Calculated properties

rhombohedral Sb2Te3 [R-3m, rhombohedral] was studied in HSEsol (remark: without LO-TO splitting), where its top zone-centre optical mode equals 178 cm⁻¹. Measurements on Sb2Te3 (R-3m) find a highest zone-centre phonon of 165 cm⁻¹ (rhombohedral, Raman spectroscopy).
Within HSEsol, alpha-Y is found to have a polycrystalline shear modulus G of 30.8 GPa, an isotropic modulus of elasticity E of 74.8 GPa, an aggregate Poisson's ratio of 0.213, an elastic constant C11 of 87.7 GPa, an elastic constant C12 of 30.8 GPa and an elastic constant C13 of 17.3 GPa. When it is measured, the shear modulus is 25.6 GPa (298 K), the Young's modulus is 66.3 GPa (α), the Poisson's ratio is 0.265 (hcp, production-grade metal), the C11 is 77.9 GPa (hexagonal, single crystal, 298 K, adiabatic), the C12 is 29.2 GPa (295 K, measured values compiled by Hearmon) and the C13 is 20 GPa.
Within optB88-vdW, rock-salt ClRb [Fm-3m, cubic] is found to have a frequency of the q = 0 transverse optical mode of 126 cm⁻¹. Experiment gives it a zone-centre TO phonon of 118 cm⁻¹ (single crystal, far-infrared absorption).
Na2MoO4 [Fd-3m] (on the r2SCAN structure) was studied in AFQMC, where its atomization energy per atom equals 4.96 eV atom⁻¹.
Within DFT (PBE), orthorhombic perovskite O3ScTb is found to have a mean atomic volume of 12.6 Å^3/atom. Experiment gives it a volume of 12.39 Å³/atom (diffraction).
Cl4Ta [C2/m, monoclinic] was studied in PBE+D3, where its ΔE_f equals -1.43 eV atom⁻¹. As measured, it has a formation enthalpy of -705 kJ/mol (monoclinic, 298 K).
PtSe2 [P-3m1, trigonal] was studied in r²SCAN-L, where its lattice constant a equals 3.737 Å and its lattice parameter c equals 5.771 Å. In experiments on it, a = 3.72, c = 5.06 Å (CdI2 type (C6)).
Cu6La4MnS10 [P-1, triclinic] was studied in optB88-vdW, where its magnetic moment equals 0.24 Bohr magnetons per atom.